Calculated properties

A neutral Ta vacancy in ScTaFe4 (F-43m, No. 216) (24-atom supercell) was studied in DFT-PBEsol, where its near-Fermi-level density of states (DOS, window half-width ≈ 0.4 eV) equals 1.011 states/eV per atom, its DOS spin polarization near E_F equals -7.11 %, its total magnetic moment per cell equals 21.41 μB and its largest local magnetic moment (spin contribution) equals 1.586 μB.

Within DFT (r2SCAN), Ti2SiN (P63/mmc, No. 194) is found to have a near-Fermi-level density of states (DOS, window half-width ≈ 0.4 eV) of 0.403 states/eV per atom.

A neutral Rh-on-In antisite in Sc3RhIn3Sn2 (P31m) (27-atom cell) was studied in DFT (r2SCAN), where its near-Fermi-level density of states (DOS, window half-width ≈ 0.4 eV) equals 0.388 states/eV per atom.

Within rMS-RPBEl, Cd substituting for Fe in Sc2FeS4 (I41/amd, No. 141) (1 in every 4 substituted) is found to have a near-Fermi-level density of states (DOS, window half-width ≈ 0.4 eV) of 0.153 states/eV per atom, a DOS spin polarization near E_F of -96.27 %, a total magnetic moment per cell of 12 μB and a largest local magnetic moment (spin contribution) of 3.372 μB.

A neutral Zn-on-Pd antisite (next to 2 Hf, 4 Pd and 6 Zn) in HfPd6Zn5 (Cmmm) (36-atom cell) was studied in DFT (r2SCAN), where its near-Fermi-level density of states (DOS, window half-width ≈ 0.4 eV) equals 0.352 states/eV per atom.

Within vdW-DF2, a neutral Cu vacancy (4-fold site) in CaCu2Al2 (I4/mmm) (30-atom cell) is found to have a near-Fermi-level density of states (DOS, window half-width ≈ 0.4 eV) of 0.481 states/eV per atom.

Neutral H in an interstitial position in Ag2SnSb (P21/m, No. 11) (32-atom supercell) was studied in r²SCAN+SOC, where its near-Fermi-level density of states (DOS, window half-width ≈ 0.4 eV) equals 0.344 states/eV per atom.

Within r²SCAN+rVV10, a neutral As-on-Rh antisite in ZrRhAs (P31m) (27-atom cell) (remark: doubtful: the average over energy may be far from the value at the Fermi level itself, and can even change the other way) is found to have a near-Fermi-level density of states (DOS, window half-width ≈ 0.4 eV) of 0.479 states/eV per atom.

Neutral B in an interstitial position in Mg2RuPt9 (P4/mmm, No. 123) (24-atom supercell) was studied in DFT (r2SCAN), where its near-Fermi-level density of states (DOS, window half-width ≈ 0.4 eV) equals 0.832 states/eV per atom.

Within r²SCAN+SOC, neutral antisite Hf on the Pt sublattice in Hf6PtSn (Pm-3, No. 200) (32-atom supercell) is found to have a near-Fermi-level density of states (DOS, window half-width ≈ 0.4 eV) of 1.037 states/eV per atom.

Pb substituting for Sn in SrIrZnSn (R3m, No. 160) (1 in every 8 substituted) was studied in DFT (r2SCAN), where its near-Fermi-level density of states (DOS, window half-width ≈ 0.4 eV) equals 0.416 states/eV per atom.

Measurements on Fe2B (I4/mcm) find an ordered moment of 1.9 μB (tetragonal CuAl2-type, for Fe). tetragonal Fe2B (I4/mcm) was studied in DFT-PBEsol, where its near-Fermi-level density of states (DOS, window half-width ≈ 0.4 eV) equals 0.861 states/eV per atom, its DOS spin polarization near E_F equals -7.44 % and its largest local magnetic moment (spin contribution) equals 1.754 μB.